First-principles data

Compound  Symmetry  System  observed  Functional  Remark  Result
Zn4B6O13  I-43m  gallium substituting for zinc (Ga_Zn), sublattice concentration 1/8  undoped Zn4B6O13 (I-43m): band gap = 5.71 eV (UV cutoff edge in transmission)  GGA-PBEsol  -  computed widest gap near the Fermi level 2.913 eV; computed gap between filled and empty levels 0.000 eV
Hf2Fe3Al  P63/mmc  zirconium substituting for hafnium (Zr_Hf), sublattice concentration 1/12  -  GGA-PBEsol  -  lattice constant a 4.952 Å; lattice constant c 7.961 Å; mean distance from the doped site to its 16 nearest neighbours 2.922 Å; change in volume per atom 0.162 %
Pb3Sn2HgSe6  P-1  gold substituting for lead (Au_Pb) (site 2 of 2), sublattice concentration 1/9  -  rev-vdW-DF2  -  density of states within about 0.4 eV of the Fermi level 0.240 states/eV per atom
InNiBi(1 1 0) slab  F-43m  film thickness 9.0 Å  -  MACE-MPA-0 (machine-learned potential)  -  surface energy 0.5 J/m2
SrMg4O5  C2/m  -  -  GGA-PBEsol  -  hole mass (harmonic mean over directions) 0.903 m_e
ZrSnS4  Cm  two-dimensional (2D) nanosheet, 1 layer thick  -  TM  -  ionization energy 6.6 eV
Sn6B3O9BrCl2  R3  -  -  r²SCAN  -  hole mass (harmonic mean over directions) 1.025 m_e; energy of mixing from Sn2BO3Br and Sn2BO3Cl in the P321 structure 1.875 meV/atom
InAuZrTe3  -  thin film exposing the (010) face, thickness ≈ 8 Å, indices referred to the ordered cell, Ag substituted for the outermost In  -  HSE12s  doubtful  work function 4.3 eV
Pd4Ni5  I4/mmm  -  -  HSE  -  energy of formation -0.2 eV/atom
Ti4MnSe8  F-43m  -  -  GGA-PBEsol  -  density of states within about 0.4 eV of the Fermi level 0.647 states/eV per atom; spin polarisation near the Fermi level 26.40 %; shear modulus (Hill average) 17.84 GPa; Young's modulus (Hill average) 48.24 GPa; elastic constant C11 70.33 GPa; elastic constant C12 46.25 GPa
MgBeSi2As2P2  C2  -  -  HSE  -  hole mass (harmonic mean over directions) 0.318 m_e; energy of mixing from MgBeSi2As4 and MgBeSi2P4 in the I-4 structure 6.302 meV/atom
Y2Co4Si3P  P4mm  neutral silicon vacancy (V_Si) (site 3 of 3), simulation box of 40 atoms  -  r²SCAN  doubtful: the average over energy may be far from the value at the Fermi level itself, and can even change the other way  spin polarisation near the Fermi level 13.10 %
Cd2Hg3Te5  Imm2  -  -  GGA-PBEsol  -  lowest optical phonon at the zone centre (negative if imaginary) 20.93 cm⁻¹
kesterite Cu2ZnGeS4  I-4  P substituting for Ge, 1 in 5  -  r²SCAN  -  net spin moment of the cell 0.992 μB; largest spin moment on one atom 0.142 μB
CaIn6Ga  P4/mmm  neutral interstitial boron atom (B_i), relative to the pure elements, supercell of 32 atoms  -  PET-OMat-S (machine-learned potential)  -  defect formation energy 1.7 eV
MnFe2Ga(1 1 0) slab  Fm-3m  film thickness 6.0 Å  -  GGA-PBEsol  not the ground state  work function 4.8 eV